Q: What does DFT (LDA) give for FeCoPdNi (Pmmm)?
A: The magnetic moment is 1.35 μB per atom.
Experiment gives FeCoPdNi (alloy, Fm-3m) a saturation moment per atom of 1.453 μB (50 K, isothermal magnetization).

Task: estimate the DFT-PBE result for ZrTi2VSi4 (Pmmm).
Answer: volume 15.1 Å³ per atom

Q: What does PET-OMAD-S (machine-learned potential) give for Sc₂AlBP₄ (Pm, no. 6)?
A: The highest zone-centre vibration of the computed cell is 637.7 cm⁻¹.

Task: estimate the PBEsol0 result for SnGe₃Te₂Se₂ (Pm, no. 6).
Answer: calculated band gap 1.52 eV

Task: estimate the hybrid DFT (HSE06) result for MnCrN₂F₂ (Cmm2, no. 35) (superlattice with a 2 + 2 repeat).
Answer: calculated band gap 0.00 eV

Q: What does DFT-PBEsol give for Ti₂MoWC₂ (P3m1, no. 156) (superlattice with a 1 + 1 repeat)?
A: The density is 8.984 g/cm³, the mean distance to the nearest neighbour is 2.103 Å, the lattice constant a is 2.985 Å, the lattice constant c is 9.572 Å, the mean distance from Mo to its 3 nearest neighbours is 2.108 Å and the mean distance from W to its 3 nearest neighbours is 2.117 Å.

Q: What does DFT-PBEsol give for ordered NiSe₀.₅S₀.₅ (R3m, no. 160) (superlattice with a 1 + 1 repeat)?
A: The density of states within about 0.4 eV of the Fermi level is 0.541 states/eV per atom.

Q: What does DFT-PBE give for ScNb (P-6m2, no. 187) (superlattice with a 1 + 1 repeat)?
A: The density of states within about 0.4 eV of the Fermi level is 1.247 states/eV per atom.

Q: What does DFT (LDA) give for a sheet of InGaS2 (two layers, parallel, S over Ga) (remark: doubtful)?
A: The ionization energy is 5.78 eV.

Q: What does DFT (r2SCAN) give for HgZnSSe (P3m1, no. 156)?
A: The lattice constant a is 4.086 Å, the lattice constant c is 6.739 Å, the density is 6.427 g/cm³, the mean distance to the nearest neighbour is 2.421 Å and the mean distance from Hg to its 4 nearest neighbours is 2.580 Å.

Task: estimate the B3LYP result for B2 CsBr.
Answer: calculated band gap 6.22 eV
In experiments on it, the band gap is 7.3 eV.

Task: estimate the DFT-PBEsol result for ordered Hg₀.₅Zn₀.₅S (P3m1, no. 156).
Answer: formation energy -0.49 eV per atom

Q: What does DFT-PBE give for A15 Nb₃Au?
A: The calculated band gap is 0.00 eV.
In experiments on it, the band gap is 0 eV (A15, a metal, no gap).

Task: estimate the rev-vdW-DF2 result for a 2D slab of SnSb₂Te₄ (bilayer, one layer rotated by 180°, Te directly above Te).
Answer: lattice constant a 4.334 Å, mean distance to the nearest neighbour 3.073 Å, height between the outermost atoms 26.23 Å and spacing of the two layers' centres 15.06 Å

Q: What does DFT (r2SCAN) give for ferrite (Fe)?
A: The magnetic moment is 2.68 μB per atom.
When it is measured, the saturation moment per atom is 2.2 μB (bcc, 0 K).

Q: What does PET-OMAD-S+D3(BJ) (machine-learned potential) give for a sheet of CdI2 (two layers, parallel, I over I)?
A: The binding energy of the two layers is 0.235 J/m².

Q: What does DFT-PBE give for Ni3SeS (R3) (1 + 1 superlattice) (remark: doubtful: it includes the strain energy of another functional's geometry)?
A: The formation energy is -0.28 eV per atom.

Q: What does DFT (r2SCAN) give for NbC (P-6m2, no. 187)?
A: The density is 7.511 g/cm³, the mean distance to the nearest neighbour is 2.273 Å, the lattice constant a is 3.057 Å, the lattice constant c is 2.866 Å and the mean distance from C to its 6 nearest neighbours is 2.273 Å.
Experiment gives NbC (face-centred cubic, Fm-3m) a density of 7.85 g/cm³ (theoretical density).

Q: What does DFT-PBE give for tetragonal perovskite PbTiO₃?
A: The calculated band gap is 1.96 eV.

Q: What does MACE-MPA-0 (machine-learned potential) give for ordered NiGe₀.₅Si₀.₅ (P2₁, no. 4)?
A: The shear modulus (Hill average) is 44.59 GPa, the Young's modulus (Hill average) is 122.2 GPa and the highest zone-centre vibration of the computed cell is 338.9 cm⁻¹.

Q: What does HSEsol give for a 2D slab of ordered GaSe₀.₅S₀.₅?
A: The calculated band gap is 3.10 eV.

Task: estimate the PET-OMAD-S (machine-learned potential) result for Sn₄S₂SeTe (Pm, no. 6).
Answer: volume 26.2 Å³ per atom

Q: What does DFT-PBEsol give for Mn₂RhCo (Fm-3m, no. 225)?
A: The lattice constant a is 5.814 Å, the density is 9.185 g/cm³, the mean distance to the nearest neighbour is 2.517 Å and the mean distance from Mn to its 8 nearest neighbours is 2.517 Å.

Q: What does WC give for NiPdGeSi (Pm, no. 6) (superlattice with a 2 + 2 repeat)?
A: The density of states within about 0.4 eV of the Fermi level is 0.298 states/eV per atom.

Q: What does DFT-PBEsol give for CaCl2-type CaBr₂?
A: The volume is 31.9 Å³ per atom.
In experiments on CaBr2 (Pnnm), the volume is 32.74 Å³/atom (diffraction).

Q: What does DFT-PBE give for CdTiCSe (Pmm2, no. 25)?
A: The formation energy is -0.10 eV per atom.

Task: estimate the PBE+D3(BJ) result for VSnSe₄ (P2/m, no. 10).
Answer: volume 22.4 Å³ per atom

Task: estimate the DFT-PBE result for CsK₃Cd₄Sb₄ (P2/m, no. 10) (remark: doubtful).
Answer: lattice constant a 8.481 Å

Q: What does PET-MAD-S 1.6 (machine-learned potential) give for YAlN₂ (P3m1, no. 156)?
A: The elastic constant C44 is 35.69 GPa and the highest zone-centre vibration of the computed cell is 742.7 cm⁻¹.

Task: estimate the DFT (r2SCAN) result for TaSnSe2S2 (Pm) (1 + 1 superlattice).
Answer: density of states within about 0.4 eV of the Fermi level 0.297 states/eV per atom

Task: estimate the PET-MAD-S 1.6 (machine-learned potential) result for PbSnSSe (R3m, no. 160).
Answer: volume 27.1 Å³ per atom

Task: estimate the DFT-PBE result for Y₂TlInO₂Se₂ (Pmm2, no. 25) (superlattice with a 1 + 1 repeat).
Answer: volume 29.1 Å³ per atom